| crystal | symmetry | system | experiment | method | remark | result |
|---|---|---|---|---|---|---|
| Rb2Ni3S4 | Fmmm | - | - | DFT-PBEsol | without LO-TO splitting | highest zone-center phonon frequency 378 cm-1 |
| SnNbH4 | R-3m | cell parameters taken from TiNbH4 | - | DFT-PBEsol | - | density of states within about 0.2 eV of the Fermi level 0.388 states/eV per atom |
| Ba2GaTaO6 | P4/mmm | (100) in-plane biaxial strain of -1.2% | - | DFT-PBEsol | - | lowest optical phonon at the zone centre (negative if imaginary) 62.16 cm⁻¹ |
| In6Al2N7Sb | Cm | - | - | HSEsol | - | calculated band gap 0.00 eV |
| HfTiMo2C4 | C2/m | uniaxial strain ε = -2% along [010] | - | vdW-DF2 | - | calculated band gap 0.00 eV |
| NaPd3 | I4/mmm | (001) in-plane biaxial strain of +3% | - | DFT-PBEsol | - | density of states within about 0.2 eV of the Fermi level 1.292 states/eV per atom; mean Fermi velocity 1.800 10⁵ m/s; energy relative to the unstrained cell 8.814 meV/atom; mean in-plane stress, positive in tension 2.549 GPa |
| c-BP | - | (001) in-plane biaxial strain of +1.5% | - | DFT (LDA) | - | lowest optical phonon at the zone centre (negative if imaginary) 807.7 cm⁻¹ |
| 2H-SiC | P63mc | started as wurtzite | volume 10.34 Å³/atom (diffraction) | PBE+D3 | - | volume 10.4 Å³/atom |
| Li2SrTaNbO7 | I4mm | - | - | DFT-PBE | - | volume 12.2 Å³/atom |
| KScPb2S6 | Amm2 | - | - | DFT-PBEsol | - | volume 29.8 Å³/atom |
| Ge | Ia-3 | - | Ge (Fd-3m): shear modulus 54.5 GPa (isotropic aggregate from single-crystal data), Young's modulus 133 GPa (single crystal, 298 K, whisker, along its axis) | Tersoff (force field) | - | shear modulus (Hill average) 37.67 GPa; Young's modulus (Hill average) 96.27 GPa; energy relative to the diamond structure 262.9 meV/atom |
| TaTi3Si3Ge | Pm | - | - | DFT-PBEsol | - | volume 14.9 Å³/atom |
| GaAlO3 | Cm | - | - | DFT (LDA) | doubtful: it includes the strain energy of another functional's geometry | formation energy -2.83 eV/atom |
| Ba3CdSn4O12 | Pmm2 | - | - | DFT-PBE | - | volume 14.7 Å³/atom |
| Cu2CoSnSe4 | Fmm2 | -3% uniaxial strain along [001] | - | DFT-PBEsol | - | longest distance from Sn to its first shell of neighbours 2.638 Å; mean transverse strain 1.188 % |
| LiFePO4 | Pnma | uniaxial strain ε = +1.5% along [100] | unstrained LiFePO4 (orthorhombic olivine, Pnma): saturation moment per atom 0.6286 μB (single crystal, in a saturating field, 5 K, pulsed-field magnetization) | BLYP | not the ground state | net magnetic moment 0.57 μB/atom |
| SrSbSe3 | R-3 | - | - | PET-OMAD-S+D3(BJ) (machine-learned potential) | - | formation energy -0.73 eV/atom |
| SiGe3O8 | Immm | -1.5% biaxial strain in the (001) plane | - | PBE+D3(BJ) | - | energy relative to the unstrained cell 8.806 meV/atom; mean in-plane stress, positive in tension -10.48 GPa |
| CdS | P6_3/mmc | uniaxial strain ε = +1% along [11-20] | CdS (F-43m): highest zone-centre phonon 246 cm⁻¹ (film, 4.1 nm, 100 K, in situ resonant Raman) | DFT-PBEsol | without LO-TO splitting | highest zone-center phonon frequency 263 cm-1 |
| Na2SO4-V | - | (001) in-plane biaxial strain of -1.5% | - | DFT-r2SCAN | - | mean electron effective mass 0.53 m_e |
| PbBiSbTe4 | I-4m2 | at 3 GPa | - | DFT-r2SCAN | - | lattice constant a 6.174 Å; lattice constant c 12.34 Å; density 7.400 g/cm³; mean distance to the nearest neighbour 3.070 Å; shortest distance from Te to its first shell of neighbours 3.048 Å; longest distance from Te to its first shell of neighbours 3.123 Å |
| Li4Ti2PbSiO10 | P-4m2 | - | - | SevenNet-l3i5 (machine-learned potential) | - | lowest optical phonon at the zone centre (negative if imaginary) -107.1 cm⁻¹ |
| Sc2PCl3 | P4/mmm | uniaxial strain ε = +3% along [110] | - | DFT-PBEsol | - | mean transverse strain -0.647 % |
| Ti4NbN5 | I4/m | (001) in-plane biaxial strain of -1.5% | - | PET-OMat-S (machine-learned potential) | - | volume 9.7 Å³/atom |